Calculated properties

intermetallic AgCoAl (I4mm, tetragonal) was studied in DFT (LDA), where its calculated bandgap energy equals 0.00 eV. 2H-silver (-0.75% biaxial strain in the (0001) plane) was studied in SCC-DFTB (tight binding), where its D(E) averaged from about 0.4 eV below to about 0.4 eV above E_F equals 0.305 states/eV per atom. Within DFT-r2SCAN, Cd3ZnHgSeTe4 (C222) is found to have a hole conductivity effective mass (directional harmonic mean) of 0.166 m0 and a ΔH_mix relative to Cd3Hg2SeTe4 (I-4m2) and Cd3Zn2SeTe4 (I-4m2) of -0.352 meV per atom. Within DFT-PBE, the (11-20) rhombohedral aluminum carbide surface (R-3m, rhombohedral) (8.4 Å thick) is found to have an E_vac − E_CBM of 3.78 eV. Within DFT-r2SCAN, vanadium substituting for Ti in TiAl (titanium aluminide) (C2/m, monoclinic) (1/18 substitution) is found to have a substitution energy of 0.59 eV. 4H-PbI2 (P63mc) was studied in PBE+D3(BJ), where its calculated lowest direct band-gap energy E_dir equals 2.197 eV. When PbI2 (P63mc) is measured, the band gap is 2.44 eV (nanostructure, 27 nm, band-edge photoluminescence peak wavelength). Within rVV10, a sheet of In2SeS (P63mc) (1 layer) is found to have a calculated lowest direct band-gap energy E_dir of 1.510 eV. the (11-20) Ga2NAs surface (P3m1, trigonal) (5.4 Å thick) was studied in DFT (LDA) (remark: doubtful: it includes the strain energy of another functional's geometry), where its specific surface energy equals 0.66 J/m^2. Within optB88-vdW, MnFe2NiB2 (Fmm2) is found to have a D(E) averaged from about 0.4 eV below to about 0.4 eV above E_F of 0.712 states/eV per atom, a spin polarisation in the vicinity of the Fermi level of 6.35 % and a largest local magnetic moment (spin contribution) of 2.096 Bohr magnetons. Within DFT-PBE, Al3BSb4 (P-43m, cubic) is found to have an average volume per atom of 27.0 Å³ per atom. Within DFT-PBEsol, the (001) rock-salt tin(II) telluride surface (Fm-3m, cubic) (12.8 Å thick) is found to have a calculated lowest direct band-gap energy E_dir of 0.472 eV. As measured, bulk SnTe (rock-salt, Fm-3m) has a band gap of 0.3 eV (0 K, direct). The (11-20) surface of In4AlAs2Sb3 (R3m) (4.5 Å film) was studied in DFT-PBE, where its nearest-neighbor distance averaged over all atoms equals 2.662 angstrom, its height difference between the highest and lowest nuclei in the film equals 3.143 angstrom and its shortest interatomic contact equals 2.629 angstrom. Within DFT-r2SCAN, a neutral Ge vacancy in Si4C3Ge (Pmm2) (32-atom cell) is found to have an average outward movement of the atoms coordinating the defect site of -0.219 angstrom and a maximum host-atom displacement Δr_max of 0.376 angstrom. A neutral Ga-on-Al antisite (site 1 of 3) in Ga3Al3As5Sb (P3m1) (36-atom cell, from the pure elements) was studied in DFT-PBE (remark: doubtful), where its defect formation enthalpy ΔH_f equals 0.28 eV. Within DFT (LDA), a (10-10)-oriented surface of InTe (indium monotelluride) (P63/mmc, hexagonal) (11.2 Å thick) (remark: doubtful: it includes the strain energy of another functional's geometry) is found to have a specific surface energy of 0.43 J/m^2. A (110)-oriented surface of zirconium titanium nitride ZrTi2N3 (I4/mmm, tetragonal) (8.7 Å thick) was studied in DFT (LDA) (remark: doubtful: it includes the strain energy of another functional's geometry), where its specific surface energy equals 1.69 J/m^2.